## tin ditelluride (SnTe2) (space group Pnnm)
PET-OMat-S (machine-learned potential) results
formation energy: -0.13 eV/atom

## Cd1 Cs1 La1 S3 (space group Cmcm)
PET-MAD-S 1.6+D3(BJ) (machine-learned potential) results
formation energy: -1.80 eV/atom

## Fe1 Ni2 Se4 (space group C2/m), spins up-up-down
r2SCAN results
remark: doubtful
volume: 17.6 Å³/atom

## Al3 Ga3 N5 P1 (space group Pmm2)
r2SCAN results
density of states within about 0.4 eV of the Fermi level: 0.030 states/eV per atom

## magnesium dichloride (MgCl2), two-dimensional structure, +0.5% biaxial strain in its plane
LDA results
ionization energy: 8.36 eV

## Al8N4P2SbAs (space group Cm)
r2SCAN results
volume: 15.4 Å³/atom

## perovskite SrBiO3, +3% biaxial strain in the (010) plane
PET-OMAD-S (machine-learned potential) results
volume: 15.8 Å³/atom
observed: unstrained SrBiO3 (P21/c): volume = 15.38 Å³/atom (diffraction)

## Al1 Pb1 Rh4 Sc2 (space group P4/mmm)
rev-vdW-DF2 results
volume: 16.2 Å³/atom